Simulation summary

We ran PBE+D3(BJ) on HfSSe (No. 156) and found that its shear modulus (VRH average) is 27.35 GPa, its E_VRH is 66.24 GPa, its C11 is 132.3 GPa, its C12 is 25.56 GPa and its C13 is 8.65 GPa. When HfZrCN (P4/mmm) is calculated with PET-MAD-S 1.6 (machine-learned potential), the shear modulus (VRH average) is 160.0 GPa, the E_VRH is 383.1 GPa, the C11 is 399.4 GPa, the C12 is 158.4 GPa, the C13 is 68.82 GPa and the C33 is 508.1 GPa. We ran PET-OMAD-S (machine-learned potential) on In3Al2P4Sb (Cm) and found that its shear modulus (VRH average) is 31.22 GPa, its E_VRH is 80.58 GPa, its isotropic Poisson ratio (VRH) is 0.290, its estimated Vickers hardness (empirical correlation) is 4.715 GPa, its isotropic aggregate V_P is 4.960 km/s and its polycrystalline shear wave velocity is 2.696 km/s. When Na2HfMoO6 (R3) is calculated with PET-OMAD-S (machine-learned potential), the shear modulus (VRH average) is 62.34 GPa, the E_VRH is 160.0 GPa, the C11 is 225.1 GPa, the C12 is 75.00 GPa, the C13 is 78.73 GPa and the C33 is 195.4 GPa. When cubic diamond (carbon) (at a pressure of 1.5 GPa) is calculated with r2SCAN+rVV10, the shear modulus (VRH average) is 550.1 GPa, the E_VRH is 1182 GPa, the C11 is 1120 GPa, the C12 is 134.8 GPa and the C44 is 592.2 GPa. As measured, C (Fd-3m) at ambient pressure has a shear modulus of 535.7 GPa (295 K, Voigt-Reuss-Hill average of measured elastic constants). As measured, C (cubic, Fd-3m) at ambient pressure has a C11 of 1076.4 GPa (298 K). As measured, C (diamond, Fd-3m) at ambient pressure has a Young's modulus of 1200 GPa (natural diamond), a C12 of 124 GPa (single crystal, 298 K, adiabatic) and a C44 of 575.8 GPa (single crystal, 298 K). When fcc rhodium is calculated with GFN1-xTB (tight binding), the shear modulus (VRH average) is 87.82 GPa, the E_VRH is 229.0 GPa, the C11 is 300.4 GPa, the C12 is 141.2 GPa, the C44 is 93.76 GPa and the isotropic Poisson ratio (VRH) is 0.304. Measurements on Rh (Fm-3m) find a shear modulus of 150 GPa (298 K), a Young's modulus of 379 GPa (fcc), a C11 of 413 GPa (single crystal), a C12 of 194 GPa (fcc, 300 K), a C44 of 184 GPa (fcc, 300 K) and a Poisson's ratio of 0.27. When Fe3Pt2Ni3 (P4mm) is calculated with EAM (force field), the shear modulus (VRH average) is 48.85 GPa, the E_VRH is 134.6 GPa, the C11 is 217.9 GPa, the C12 is 163.7 GPa, the C13 is 174.5 GPa and the C33 is 194.9 GPa. We ran PET-OMAD-S (machine-learned potential) on Ge4S3Te (R-3m) and found that its shear modulus (VRH average) is 35.41 GPa, its E_VRH is 89.92 GPa, its C11 is 109.8 GPa, its C12 is 34.06 GPa, its C13 is 51.89 GPa and its C33 is 90.02 GPa. When Ti7CN6 (No. 166) is calculated with PET-OMat-S (machine-learned potential), the shear modulus (VRH average) is 161.1 GPa, the E_VRH is 403.1 GPa, the C11 is 480.2 GPa, the C12 is 158.9 GPa, the C13 is 172.0 GPa and the C33 is 461.7 GPa. We ran EAM (force field) on face-centered cubic copper and found that its shear modulus (VRH average) is 47.98 GPa, its E_VRH is 129.0 GPa, its C11 is 170.0 GPa, its C12 is 121.8 GPa and its C44 is 75.83 GPa. Experiment gives it a shear modulus of 46.4 GPa (polycrystal, 293 K, annealed electrolytic copper), a Young's modulus of 129.8 GPa (298 K, OFHC grade), a C11 of 170 GPa (fcc, single crystal, listed beside 0 K calculations), a C12 of 122.5 GPa (fcc, single crystal, listed beside 0 K calculations) and a C44 of 75.4 GPa (at room temperature, by averaging published measurements, on single crystals). We ran PET-OMat-S (machine-learned potential) on PdPt3Ti4Si8 (No. 6) and found that its shear modulus (VRH average) is 41.67 GPa and its E_VRH is 113.0 GPa. We ran AM05 on ordered HgS0.5Se0.5 (No. 115) (at the lattice parameters of Cd2SSe) and found that its shear modulus (VRH average) is 10.24 GPa, its E_VRH is 29.29 GPa, its C33 is 79.60 GPa, its C44 is 17.81 GPa, its polycrystalline shear wave velocity is 1.126 km/s and its elastic-constant Debye temperature T_D is 128.1 K. When ordered W0.5Mo0.5O3 (No. 123) is calculated with PET-OMat-S (machine-learned potential), the shear modulus (VRH average) is 127.5 GPa, the E_VRH is 317.1 GPa, the C11 is 561.9 GPa, the C12 is 29.42 GPa, the C13 is 28.07 GPa and the C33 is 561.5 GPa. We ran DFT (PBEsol) on Al2AsSb (P3m1) and found that its shear modulus (VRH average) is 31.91 GPa, its E_VRH is 81.45 GPa, its C11 is 107.0 GPa, its C12 is 41.24 GPa and its C13 is 30.99 GPa. We ran MACE-MPA-0 (machine-learned potential) on MgSiO3 (R32) and found that its shear modulus (VRH average) is 117.1 GPa, its E_VRH is 295.1 GPa, its C11 is 355.7 GPa, its C12 is 151.6 GPa, its C13 is 101.7 GPa and its C33 is 426.0 GPa. Measurements on MgSiO3 (bridgmanite, Pnma) find a shear modulus of 184.2 GPa. Measurements on MgSiO3 (phase not stated) find a Young's modulus of 90 GPa (ceramic). When In2GaPSb2 (P3m1) is calculated with DFT (PBE), the shear modulus (VRH average) is 24.24 GPa, the E_VRH is 61.57 GPa, the C11 is 79.39 GPa, the C12 is 29.44 GPa, the C13 is 23.45 GPa and the C33 is 90.38 GPa. We ran DFT (PBE) on RbF (rubidium fluoride) (No. 194) and found that its shear modulus (VRH average) is 5.83 GPa, its E_VRH is 15.93 GPa, its energy difference ΔE vs. the rock salt (B1) structure is 30.85 meV per atom, its isotropic Poisson ratio (VRH) is 0.367 and its isotropic aggregate V_P is 3.019 km/s. In the lab, RbF (Fm-3m) shows a shear modulus of 12.7 GPa. In the lab, RbF (NaCl structure, Fm-3m) shows a Young's modulus of 33.35 GPa (polycrystal, 298 K, Voigt-Reuss-Hill average of single-crystal constants, from single-crystal elastic constants). In the lab, RbF (rock salt, Fm-3m) shows a Poisson's ratio of 0.303 (single crystal, 300 K, Hill average from single-crystal constants, ultrasonic pulse) and a longitudinal speed of sound of 3.416 km/s (295 K, Hill average of single-crystal constants, ultrasonic pulse). When chalcopyrite silver gallium selenide (No. 122) is calculated with r2SCAN meta-GGA, the shear modulus (VRH average) is 15.31 GPa, the E_VRH is 42.23 GPa, the C11 is 77.20 GPa, the C12 is 51.05 GPa and the C13 is 50.87 GPa. In the lab, it shows a C11 of 80.1 GPa (inelastic neutron scattering), a C12 of 51.6 GPa (inelastic neutron scattering) and a C13 of 52.6 GPa (inelastic neutron scattering). We ran EAM (force field) on NiCo4Fe5 (No. 166) and found that its shear modulus (VRH average) is 63.01 GPa, its E_VRH is 168.8 GPa, its C11 is 306.7 GPa, its C12 is 127.1 GPa, its C13 is 92.62 GPa and its C33 is 342.4 GPa. When Ga3PAs2 (No. 156) is calculated with GFN1-xTB (tight binding), the shear modulus (VRH average) is 31.12 GPa, the E_VRH is 79.74 GPa, the C11 is 107.3 GPa, the C12 is 42.72 GPa, the C13 is 33.32 GPa and the C33 is 113.5 GPa. We ran PET-OMat-S (machine-learned potential) on AlGa3In2N6 (No. 8) and found that its shear modulus (VRH average) is 87.02 GPa, its E_VRH is 218.6 GPa, its isotropic Poisson ratio (VRH) is 0.256, its estimated Vickers hardness (empirical correlation) is 13.14 GPa, its isotropic aggregate V_P is 6.695 km/s and its polycrystalline shear wave velocity is 3.834 km/s. We ran DFT (PBE) on GaBNP (No. 156) and found that its shear modulus (VRH average) is 116.4 GPa, its E_VRH is 279.5 GPa, its C11 is 335.1 GPa, its C12 is 70.97 GPa and its C13 is 44.03 GPa. We ran r2SCAN meta-GGA on Sc2AlN3 (No. 164) and found that its shear modulus (VRH average) is 158.9 GPa, its E_VRH is 386.8 GPa, its C11 is 457.5 GPa, its C12 is 129.3 GPa and its C13 is 93.39 GPa. We ran PET-OMat-S (machine-learned potential) on Zr5CN4 (R-3m) and found that its shear modulus (VRH average) is 136.6 GPa, its E_VRH is 342.4 GPa, its C11 is 408.6 GPa, its C12 is 135.1 GPa, its C13 is 153.8 GPa and its C33 is 382.4 GPa. When Ti2ZnNiO6 (No. 146) is calculated with rigid-ion Morse (force field), the shear modulus (VRH average) is 78.53 GPa, the E_VRH is 204.2 GPa, the C11 is 334.0 GPa, the C12 is 132.6 GPa, the C13 is 83.47 GPa and the C33 is 282.9 GPa. We ran MACE-MPA-0 (machine-learned potential) on TaNb2TiC4 (No. 10) and found that its shear modulus (VRH average) is 200.3 GPa, its E_VRH is 498.4 GPa, its isotropic Poisson ratio (VRH) is 0.244, its isotropic aggregate V_P is 8.250 km/s, its polycrystalline shear wave velocity is 4.800 km/s and its elastic-constant Debye temperature T_D is 711.9 K. We ran PET-MAD-S 1.6 (machine-learned potential) on HfTiCN (No. 123) and found that its shear modulus (VRH average) is 173.7 GPa, its E_VRH is 415.5 GPa, its C11 is 458.2 GPa, its C12 is 174.5 GPa, its C13 is 70.92 GPa and its C33 is 504.8 GPa. When ordered AlAs0.75Sb0.25 (No. 25) is calculated with DFT (PBE), the shear modulus (VRH average) is 36.48 GPa and the E_VRH is 91.45 GPa. When ordered Si0.5Ge0.5 (No. 8) is calculated with GFN1-xTB (tight binding), the shear modulus (VRH average) is 39.58 GPa, the E_VRH is 101.5 GPa, the isotropic Poisson ratio (VRH) is 0.282, the estimated Vickers hardness (empirical correlation) is 5.977 GPa and the isotropic aggregate V_P is 6.000 km/s. When Nb3Al (No. 166) is calculated with MACE-MPA-0 (machine-learned potential), the shear modulus (VRH average) is 55.54 GPa, the E_VRH is 150.8 GPa, the C11 is 271.8 GPa, the C12 is 136.0 GPa, the C13 is 132.8 GPa and the C33 is 240.6 GPa. When PbGe3 (P3m1) is calculated with PET-MAD-S 1.6 (machine-learned potential), the shear modulus (VRH average) is 25.81 GPa, the E_VRH is 66.34 GPa, the C11 is 87.04 GPa, the C12 is 34.19 GPa, the C13 is 30.21 GPa and the C33 is 100.4 GPa. When AlYN2 (No. 156) is calculated with DFT (PBEsol), the shear modulus (VRH average) is 42.56 GPa, the E_VRH is 115.8 GPa, the C11 is 200.0 GPa, the C12 is 92.71 GPa and the C13 is 113.8 GPa.